First-principles data

formula & symmetry & case & functional & magnetic moment per atom [μB per atom] & experiment \\
\hline
L10 NiFe & P4/mmm & +3% uniaxial strain along [001] & DFT (r2SCAN) & 1.73 & unstrained NiFe (alloy, Fm-3m): saturation moment per atom = 1.64 μB (magnetic induction) \\